DFT results

GGA-PBEsol gives tetragonal lanthanum oxychloride a frequency of the lowest Γ-point optical mode (negative values denote imaginary frequencies) of 115.0 cm-1, a mean clamped-ion dielectric constant of 4.478, a n∞ (orientational average) of 2.116 and a ne − no of -0.051.
GGA-PBEsol predicts that Ni2Cu5 (R-3m) (+2.4% biaxial strain in the (0001) plane, other dimensions held) has a density of states within about 0.2 eV of the Fermi energy of 0.561 states/eV per atom.
vdW-DF-cx gives beta-GaSe (P63/mmc) (-0.8% biaxial strain in the (0001) plane) (remark: without LO-TO splitting) a highest optical phonon frequency at Γ of 308 cm-1. Experiment gives unstrained GaSe (hexagonal layered (beta), P63/mmc) a highest zone-centre phonon of 306.4 cm⁻¹ (single crystal, Raman scattering).
GGA-PBE gives InScN₂ (No. 65) a ρ of 6.356 g/cm^3, a mean NN distance of 2.259 angstrom, an a of 4.637 angstrom, a cell parameter along the b axis of 13.76 angstrom and a c-axis lattice parameter of 4.613 angstrom.
r²SCAN predicts that NiNaKF₄ (No. 42) (ε_biax = -1% in the (001) plane) has a d_max from K to its first coordination shell of 2.769 angstrom and a (001) out-of-plane strain of 0.646 %.
PBE+U predicts that CrCd₂O₄ (No. 55) has a largest on-site spin moment of 2.140 μB.
AM05 gives FeCo (No. 166) (remark: doubtful: it includes the strain energy of another functional's geometry) a relative total energy (Pmm2 phase taken as zero) of 60.45 meV atom⁻¹.
r²SCAN predicts that SnTiBa₂O₆ (No. 123) has a volume of 13 Å3/atom.